DFT results

barium indium oxide (BaIn2O4) [P21/m]
functional: PBEsol, at 300 K with vibrations
volume at 300 K with vibrations by PBEsol: 16.42 Å³ per atom
experimental value: BaIn2O4 (P21/c): volume 14.68 Å³/atom (diffraction)

Ba2AuBi intermetallic [Fm-3m]
functional: PBEsol, at 300 K with vibrations
volume at 300 K with vibrations by PBEsol: 35.11 Å³ per atom

potassium palladium carbide (K2PdC2) [P-3m1]
functional: PBEsol, at 300 K with vibrations
volume at 300 K with vibrations by PBEsol: 23.93 Å³ per atom

K6Po2Te [I4/mmm]
functional: PBEsol, at 300 K with vibrations
volume at 300 K with vibrations by PBEsol: 47.43 Å³ per atom

gadolinium tantalum beryllium boride (GdTa2BeB5) [P63/mmc]
functional: PBEsol, at 300 K with vibrations
volume at 300 K with vibrations by PBEsol: 10.21 Å³ per atom

AgGaSiS4 [I-4]
functional: PBEsol, at 300 K with vibrations
volume at 300 K with vibrations by PBEsol: 21.62 Å³ per atom

CaAlSiN3 [Cc]
functional: PBEsol, at 300 K with vibrations
volume at 300 K with vibrations by PBEsol: 11.80 Å³ per atom

NbNi2Be3 [P6/mmm]
functional: PBEsol, at 300 K with vibrations
volume at 300 K with vibrations by PBEsol: 10.47 Å³ per atom

NaHg2O2I [P6222]
functional: PBEsol, at 300 K with vibrations
volume at 300 K with vibrations by PBEsol: 21.81 Å³ per atom
experimental value: volume 21.50 Å³/atom (diffraction)

sodium nickel aluminum oxide (NaNi2AlO6) [C2/m]
functional: PBEsol, at 300 K with vibrations
volume at 300 K with vibrations by PBEsol: 11.64 Å³ per atom

AgScTi2Te6 [P-31m]
functional: PBEsol, at 300 K with vibrations
volume at 300 K with vibrations by PBEsol: 26.15 Å³ per atom

zirconium rhodium silicide (Zr4Rh4Si7) [I4/mmm]
functional: PBEsol, at 300 K with vibrations
volume at 300 K with vibrations by PBEsol: 15.34 Å³ per atom

Si (elemental silicon) [P2/m]
functional: PBEsol, at 300 K with vibrations
volume at 300 K with vibrations by PBEsol: 22.42 Å³ per atom
experimental value: Si (Fd-3m): volume 20.02 Å³/atom (300 K, diffraction)

Th3RuPt2Al3 [P-62m]
functional: PBEsol, at 300 K with vibrations
volume at 300 K with vibrations by PBEsol: 20.67 Å³ per atom

Sc2S3-type lutetium sesquiselenide
functional: PBEsol, at 300 K with vibrations
volume at 300 K with vibrations by PBEsol: 26.30 Å³ per atom

rubidium potassium magnesium fluoride (RbKMgF4) [I4mm]
functional: PBEsol, at 300 K with vibrations
volume at 300 K with vibrations by PBEsol: 15.95 Å³ per atom